DFT-r2SCAN predicts that Ti3Ta3Ge4 in C2, No. 5 has an a of 9.564 angstrom, a unit cell dimension b of 9.639 angstrom and a lattice parameter c of 3.497 angstrom.
DFT-r2SCAN predicts that Ir3Ni in Pmmm, No. 47 has an a of 2.696 angstrom, a unit cell dimension b of 3.736 angstrom and a lattice parameter c of 5.310 angstrom.
DFT-r2SCAN predicts that Ca3CrN3 in Cmcm has an a of 8.429 angstrom, a unit cell dimension b of 10.21 angstrom and a lattice parameter c of 5.019 angstrom. As measured, it has a = 8.503, b = 10.284, c = 5.032 Å (diffraction, on the paper's own axes).
DFT-HSE06 gives a sheet of ScPS4 an a of 6.237 angstrom, a unit cell dimension b of 6.530 angstrom and a vertical height h between the lowest and highest atoms of 4.870 angstrom.
HSE06+D3 gives HfZrSnSe6 in R3, No. 146 an a of 6.553 angstrom, a lattice parameter c of 19.19 angstrom, a mass per unit volume of 6.021 g/cm3, an average nearest-neighbour interatomic distance of 2.676 angstrom and a mean interlayer spacing ⟨d⟩ of 6.396 angstrom.
DFT-r2SCAN predicts that Cr substituting for Al (6-fold site) in δ-Pd2Al3 in P-3m1, No. 164 (1 out of 27) has an a of 4.227 angstrom, a lattice parameter c of 5.159 angstrom, an average distance from the dopant site to its 6 nearest neighbors of 2.635 angstrom and a change in average atomic volume of 0.409 %.
DFT-r2SCAN gives As substituting for Ge (9-fold site) in Sc3Pd2Ge4 in C2/m (1 in 12) an a of 10.58 angstrom, a unit cell dimension b of 4.071 angstrom, a lattice parameter c of 7.930 angstrom, an average distance from the dopant site to its 9 nearest neighbors of 2.755 angstrom and a change in average atomic volume of -0.027 %.
DFT-PBEsol gives NdScGe in I4/mmm, No. 139 an a of 4.245 angstrom, a lattice parameter c of 15.83 angstrom, a mass per unit volume of 6.097 g/cm3, an average nearest-neighbour interatomic distance of 2.957 angstrom and a closest atom–atom distance of 2.867 angstrom. Experiment gives it a = 4.312, c = 15.813 Å (single crystal, single-crystal X-ray diffraction).
DFT-PBEsol gives a film, in (110) orientation, of Sc2PdCu2 (thickness t ≈ 12 Å (ordered-cell indices)) an a of 4.636 angstrom, a unit cell dimension b of 14.62 angstrom, an average nearest-neighbour interatomic distance of 2.616 angstrom and a vertical height h between the lowest and highest atoms of 9.443 angstrom.
DFT-PBEsol gives Ni substituting for Co (11-fold site) in MnCo6P4 in P-6m2, No. 187 (16.7% Ni-doped) an a of 6.466 angstrom, a lattice parameter c of 3.278 angstrom, an average distance from the dopant site to its 11 nearest neighbors of 2.448 angstrom and a change in average atomic volume of 0.613 %.
DFT-r2SCAN gives Co2PtTe6 in P-31m an a of 6.706 angstrom, a lattice parameter c of 5.584 angstrom, a mass per unit volume of 8.235 g/cm3, an average nearest-neighbour interatomic distance of 2.569 angstrom and a closest atom–atom distance of 2.555 angstrom.
DFT-r2SCAN gives Nb substituting for Te (site 1 of 2) in YAgTe2O8 in I-4 (1 in 8) an a of 5.227 angstrom, an average distance from the dopant site to its 4 nearest neighbors of 1.888 angstrom and a change in average atomic volume of -1.771 %.
DFT-r2SCAN gives Zn substituting for Ni in Hf3Co7Ni2 in C2/m (1 in 6) an a of 8.197 angstrom, a unit cell dimension b of 4.732 angstrom, a lattice parameter c of 8.573 angstrom, an average distance from the dopant site to its 6 nearest neighbors of 2.461 angstrom and a change in average atomic volume of 0.642 %.
DFT-r2SCAN gives Al substituting for Ge in Sc3CoIn3Ge2 in P31m, No. 157 (1 out of 6) an a of 7.048 angstrom, a lattice parameter c of 4.035 angstrom, an average distance from the dopant site to its 9 nearest neighbors of 2.876 angstrom and a change in average atomic volume of 0.463 %.
DFT-r2SCAN predicts that Cd2Ge2PAs3 in C2, No. 5 has an a of 12.58 angstrom, a unit cell dimension b of 5.953 angstrom and a lattice parameter c of 5.911 angstrom.
DFT-r2SCAN predicts that Ga substituting for Zn in Ti2PdZn in F-43m, No. 216 (1 out of 8) has an a of 6.268 angstrom, an average distance from the dopant site to its 8 nearest neighbors of 2.726 angstrom and a change in average atomic volume of 0.282 %.
DFT-r2SCAN gives CoPd in P3m1 an a of 2.665 angstrom and a lattice parameter c of 25.48 angstrom.
DFT-r2SCAN predicts that N substituting for C (site 4 of 8) in Ta4MoSi3C8 in P3m1, No. 156 (1 out of 24) has an a of 3.217 angstrom, a lattice parameter c of 22.36 angstrom, an average distance from the dopant site to its 4 nearest neighbors of 1.994 angstrom and a change in average atomic volume of -0.313 %.
r2SCAN+D3(BJ) gives Te substituting for Se (site 4 of 4) in HfZrS2Se2 in P3m1 (1 in 16) an a of 3.719 angstrom, a lattice parameter c of 24.23 angstrom, an average distance from the dopant site to its 3 nearest neighbors of 2.890 angstrom and a change in average atomic volume of 0.880 %.
DFT-r2SCAN predicts that Ge substituting for Ga (site 1 of 3) in In3Ga3Al2Sb8 in Cm, No. 8 (1 out of 9) has an a of 7.746 angstrom, a unit cell dimension b of 4.471 angstrom, a lattice parameter c of 29.22 angstrom, an average distance from the dopant site to its 4 nearest neighbors of 2.738 angstrom and a change in average atomic volume of 0.620 %.
DFT-r2SCAN gives Ta2Fe3Co in R-3m, No. 166 an a of 4.849 angstrom and a lattice parameter c of 11.81 angstrom.
DFT-r2SCAN predicts that Cr substituting for vanadium (site 1 of 2) in Cs2NaVF6 in R-3m, No. 166 (1 out of 4) has an a of 6.252 angstrom, a lattice parameter c of 30.28 angstrom, an average distance from the dopant site to its 6 nearest neighbors of 1.927 angstrom and a change in average atomic volume of -0.378 %.
DFT-r2SCAN gives niobium gallium carbide MAX phase an a of 3.136 angstrom and a lattice parameter c of 13.56 angstrom. As measured, Nb2GaC (P63/mmc) has a = 3.13, c = 13.56 Å (powder).
DFT-PBEsol predicts that Fe4Co3PtNi2 in Amm2 has an a of 3.510 angstrom, a unit cell dimension b of 3.599 angstrom, a lattice parameter c of 17.81 angstrom, a mass per unit volume of 10.52 g/cm3, an average nearest-neighbour interatomic distance of 2.474 angstrom and a closest atom–atom distance of 2.452 angstrom.
DFT-r2SCAN gives Na3WO3F3 in R3, No. 146 an a of 5.581 angstrom and a lattice parameter c of 14.60 angstrom.
DFT-r2SCAN gives Cd substituting for Cu in AgCuO2 in P63/mmc, No. 194 (1 out of 8) an a of 3.010 angstrom, a lattice parameter c of 12.33 angstrom, an average distance from the dopant site to its 6 nearest neighbors of 2.169 angstrom and a change in average atomic volume of 3.382 %.
DFT-HSE06 predicts that KNaWO2F4 in P4/nmm, No. 129 has an a of 6.045 angstrom and a lattice parameter c of 8.316 angstrom.
DFT-r2SCAN predicts that MnRuNiAl in F-43m, No. 216 has an a of 5.875 angstrom, a mass per unit volume of 7.915 g/cm3, an average nearest-neighbour interatomic distance of 2.544 angstrom and a closest atom–atom distance of 2.544 angstrom.
DFT-r2SCAN predicts that Zr substituting for Te in α-tellurium dioxide in P41212, No. 92 (1 out of 8) has an a of 4.938 angstrom, a lattice parameter c of 7.309 angstrom, an average distance from the dopant site to its 4 nearest neighbors of 2.069 angstrom and a change in average atomic volume of -1.402 %.
rVV10 predicts that bismuth diselenide in P-1, No. 2 has an a of 4.232 angstrom, a unit cell dimension b of 5.851 angstrom and a lattice parameter c of 7.958 angstrom.
DFT-r2SCAN gives Ti17PbO18 in R3m, No. 160 an a of 8.768 angstrom and a lattice parameter c of 17.08 angstrom.
r2SCAN+D3(BJ) gives HgTeCl in P-1, No. 2 an a of 4.601 angstrom, a unit cell dimension b of 6.218 angstrom, a lattice parameter c of 7.101 angstrom, a mass per unit volume of 6.429 g/cm3, an average nearest-neighbour interatomic distance of 2.616 angstrom and a mean interlayer spacing ⟨d⟩ of 5.749 angstrom.